DFT results

Y2Ag3BiSe6 in C2/m by r²SCAN => calculated spin-orbit-corrected direct band-gap energy 1.21 eV
Ba2AlTaO6 in R-3m by r²SCAN => calculated spin-orbit-corrected direct band-gap energy 3.79 eV
RbThTcN4 in P21/m by r²SCAN => calculated spin-orbit-corrected direct band-gap energy 2.45 eV
TlCaTaS4 in P21/m by r2SCAN+rVV10 => calculated spin-orbit-corrected direct band-gap energy 2.67 eV
Sr2PbCdCl8 in P2/m by r2SCAN+rVV10 => calculated spin-orbit-corrected direct band-gap energy 3.88 eV
Sr2I3Cl in C2/m by r2SCAN+rVV10 => calculated spin-orbit-corrected direct band-gap energy 3.89 eV
KTl2RhCl6 in P21/c by r2SCAN+rVV10 => calculated spin-orbit-corrected direct band-gap energy 1.87 eV
RbSnH3 in Pnma by r²SCAN => calculated spin-orbit-corrected direct band-gap energy 2.75 eV
Tl2AgF7 in Cmmm by r²SCAN => calculated spin-orbit-corrected direct band-gap energy 1.23 eV
Ca2AcPaSb4 in P2/m by r2SCAN+rVV10 => calculated spin-orbit-corrected direct band-gap energy 0.31 eV
Li2MgHfO4 in I-4m2 by r²SCAN => calculated spin-orbit-corrected direct band-gap energy 4.34 eV
Rb2PbP2S6 in R-3m by r2SCAN+rVV10 => calculated spin-orbit-corrected direct band-gap energy 0.53 eV
CsNaPtBr6 in P312 by r2SCAN+rVV10 => calculated spin-orbit-corrected direct band-gap energy 1.93 eV
Cs2Te2O5 in Pbca by r²SCAN => calculated spin-orbit-corrected direct band-gap energy 2.95 eV
Na3TeCl7 in Cm by r2SCAN+rVV10 => calculated spin-orbit-corrected direct band-gap energy 2.91 eV
LiTl2PaTe4 in P2/m by r2SCAN+rVV10 => calculated spin-orbit-corrected direct band-gap energy 0.58 eV
K3PaSn2O6 in P-3m1 by r²SCAN => calculated spin-orbit-corrected direct band-gap energy 2.76 eV
Li5NIBr in Imm2 by r²SCAN => calculated spin-orbit-corrected direct band-gap energy 3.01 eV
NaLiSn2I6 in R3 by r2SCAN+rVV10 => calculated spin-orbit-corrected direct band-gap energy 1.55 eV
π-stannous sulfide in P213 by r2SCAN+rVV10 => calculated spin-orbit-corrected direct band-gap energy 1.63 eV; vs measured: SnS (cubic, P213): optical gap 1.7 eV (film, direct, chemical bath deposited)
YTaON2 in Pnma by r²SCAN => calculated spin-orbit-corrected direct band-gap energy 1.30 eV; vs measured: YTaON2 (alloy, Pnma): band gap 2.1 eV (diffuse reflectance)
PbBi2CdO6 in R3 by r²SCAN => calculated spin-orbit-corrected direct band-gap energy 2.19 eV
AcAgMgTe3 in P21/m by r2SCAN+rVV10 => calculated spin-orbit-corrected direct band-gap energy 0.98 eV
Rb2Ag2ThTe4 in C2/m by r2SCAN+rVV10 => calculated spin-orbit-corrected direct band-gap energy 0.87 eV
LiBiSnTe3 in P3m1 by r2SCAN+rVV10 => calculated spin-orbit-corrected direct band-gap energy 0.20 eV
LiRaLaS3 in Pnma by r2SCAN+rVV10 => calculated spin-orbit-corrected direct band-gap energy 2.48 eV
Ca3InSb3 in Pnma by r2SCAN+rVV10 => calculated spin-orbit-corrected direct band-gap energy 0.26 eV
Rb3K3MgI8 in R-3m by r2SCAN+rVV10 => calculated spin-orbit-corrected direct band-gap energy 3.73 eV